{"compound": "Ga2TeSe", "space_group": "P63mc", "system": "-1.5% biaxial strain in the (0001) plane", "method": "r²SCAN+rVV10", "calculated band gap [eV]": 0.99, "measured": "GaTe0.5Se0.5 (alloy, monoclinic, C2/m): band gap = 1.8 eV (nanostructure, photoluminescence)"}